DFT results

Compound; Symmetry; Theory; Result; measured
LiHfPtTl; F-43m, #216; HSE; theoretical smallest valence-to-conduction band separation at the same k-point 2.24 eV; -
Tl2TeCl6; Fm-3m; GGA-PBE; theoretical smallest valence-to-conduction band separation at the same k-point 2.75 eV; -
RbNaS₃; Cmc2₁, #36; HSE; theoretical smallest valence-to-conduction band separation at the same k-point 2.49 eV; -
C₇H₄NCl; P1, #1; r²SCAN+D4; theoretical smallest valence-to-conduction band separation at the same k-point 3.75 eV; -
pyrochlore gadolinium titanate; -; HSE; "theoretical smallest valence-to-conduction band separation at the same k-point 4.54 eV; crystal density 6.62 g/cm³"; band gap 3.5 eV (cubic pyrochlore), density 6660 kg/m³, or 6.66 g/cm³
Cs5MnOS3; P-1; GGA-PBE; theoretical smallest valence-to-conduction band separation at the same k-point 0.55 eV; -
UNI; P4/nmm; HSE; theoretical smallest valence-to-conduction band separation at the same k-point 0.85 eV; -
Cs2CuVS4; Fddd; HSE; theoretical smallest valence-to-conduction band separation at the same k-point 2.63 eV; -
Cs2PdI6; Fm-3m; HSE; theoretical smallest valence-to-conduction band separation at the same k-point 0.74 eV; -
SbAs₃Se₆; P1, #1; HSE; theoretical smallest valence-to-conduction band separation at the same k-point 2.00 eV; -
lanthanum zinc titanate (La₂ZnTiO₆); R-3, #148; HSE; theoretical smallest valence-to-conduction band separation at the same k-point 4.86 eV; La2ZnTiO6 (P21/c): band gap 3.9 eV (powder, diffuse reflectance)
Lu₃RhO₆; R3, #146; HSE; theoretical smallest valence-to-conduction band separation at the same k-point 3.93 eV; -
CsCd₃ScS₅; R3m, #160; r²SCAN; theoretical smallest valence-to-conduction band separation at the same k-point 2.11 eV; -
Zn2TeS; P-4m2; r²SCAN+rVV10; theoretical smallest valence-to-conduction band separation at the same k-point 1.39 eV; -
BaBeSi₂Te₆; P1, #1; HSEsol; "theoretical smallest valence-to-conduction band separation at the same k-point 2.05 eV; crystal density 5.23 g/cm³"; -
LaWO4Br; P-1; HSE; theoretical smallest valence-to-conduction band separation at the same k-point 4.16 eV; -